DFT results

Crystal & Space group & System & experiment & Theory & Remark & Average volume per atom [Å3/atom] \\
\hline
orthorhombic cesium telluride Cs₂Te₃ & Cmc2₁, No. 36 & - & - & PET-OMAD-S (machine-learned potential) & - & 42.3 \\
tetragonal intermetallic Ti₂TaNbRu₄ & P4/mmm, No. 123 & -2% uniaxial strain along [110] & - & PET-OMAD-S (machine-learned potential) & - & 14.8 \\
monoclinic Ag₂CO₃ (disilver carbonate) & C2/m, No. 12 & - & Ag2CO3 (P21/m): volume 12.57 Å³/atom (diffraction) & PET-OMat-S (machine-learned potential) & doubtful: it relaxed to a cell whose proportions differ from the given one's by over 8% & 14.1 \\
orthorhombic Mg₇PbSe₆Te₂ & Amm2, No. 38 & +2.4% uniaxial strain along [001] & - & PET-MAD-S 1.6 (machine-learned potential) & - & 29.6 \\
SrBaZr2O6 & P4/mmm & - & - & rigid-ion Morse (force field) & - & 14.6 \\
Ga4PAs3 & Amm2 & - & - & LDA & - & 21.9 \\
Ga4AlN5 & I-4m2 & -0.75% biaxial strain in the (100) plane & - & GFN1-xTB (tight binding) & - & 12.7 \\
Cu4MgSi & P-6m2 & at 10 GPa & - & PBE & - & 12.1 \\
LiYCu4 & F-43m & -0.75% uniaxial strain along [110] & - & PBEsol & - & 14.6 \\
trigonal gold yttrium selenide AuYSe₂ & P3m1, No. 156 & - & - & SevenNet-0 (machine-learned potential) & doubtful: it relaxed to a cell whose proportions differ from the given one's by over 8% & 30.5 \\
monoclinic lithium tantalum niobium oxide Li₂TaNbO₆ & C2, No. 5 & -4.5% biaxial strain in the (001) plane & - & MACE-MPA-0 (machine-learned potential) & - & 11.5 \\
cubic iron cobalt titanium oxide FeCoTi₄O₈ & F4̄3m, No. 216 & - & - & PBEsol & - & 10.4 \\
tetragonal Sn₃SSeTe & I4mm, No. 107 & - & - & RPBE & - & 30.9 \\
CsCu2Br3 & Cmcm & -3.6% biaxial strain in the (001) plane & unstrained CsCu2Br3 (Cmcm): volume 29.52 Å³/atom (diffraction) & PBE+D3 & doubtful: it relaxed to a cell whose proportions differ from the given one's by over 8% & 29.3 \\
elemental gallium-I & - & - & volume 19.47 Å³/atom (diffraction) & LDA & - & 18.7 \\
tetragonal SiGa & I4̄m2, No. 119 & - & - & PBEsol & - & 16.5 \\
rhombohedral potassium metaniobate & - & - & KNbO3 (P4mm): volume 12.98 Å³/atom (diffraction) & PET-OMAD-S (machine-learned potential) & - & 12.9 \\
tetragonal Fe (elemental iron) & I4/mmm, No. 139 & - & Fe (Im-3m): volume 11.64 Å³/atom (10 K, diffraction) & PBE & - & 10.9 \\
triclinic SnSiGeO₆ & P1, No. 1 & - & - & rigid-ion Morse (force field) & - & 16.2 \\
zinc-blende GaAs & F-43m & - & volume 22.59 Å³/atom (diffraction) & PBEsol & - & 22.7 \\
cristobalite-like boron arsenate & - & - & volume 11.26 Å³/atom (diffraction) & PBE & - & 12.0 \\
Mg3SeTe2 & C222 & - & - & r2SCAN & - & 27.6 \\
monoclinic ordered Ga₀.₂Al₀.₈Sb & Cm, No. 8 & +1.2% biaxial strain in the (100) plane & - & PBE & - & 30.7 \\
face-centered cubic elemental ruthenium & - & - & Ru (P63/mmc): volume 13.57 Å³/atom (diffraction) & LDA & - & 13.1 \\
WMo3S8 & Pmm2 & +2% biaxial strain in the (010) plane & - & MACE-MPA-0+D3(BJ) (machine-learned potential) & - & 18.4 \\
tetragonal cesium erbium selenide CsErSe₄ & P4/nbm, No. 125 & - & - & SevenNet-l3i5 (machine-learned potential) & not the ground state & 30.2 \\
B2 rhodium aluminide & - & at 10 GPa & - & PBEsol & - & 12.7 \\
tetragonal GeMgSeTe & P4/mmm, No. 123 & - & - & PBEsol & - & 23.3 \\
rutile HfO2 & P42/mnm & - & HfO2 (P21/c): volume 11.53 Å³/atom (diffraction) & PBE & - & 12.9 \\
monoclinic Ga₃AlP₂As₂ & Cm, No. 8 & - & - & PET-MAD-S 1.6 (machine-learned potential) & - & 21.6 \\
CaAl2ZrO6 & I-42m & at 5 GPa & - & PET-OMat-S (machine-learned potential) & - & 9.8 \\
orthorhombic rubidium palladium selenide Rb₂Pd₃Se₄ & Fddd, No. 70 & +1% uniaxial strain along [010] & - & r2SCAN & - & 27.5 \\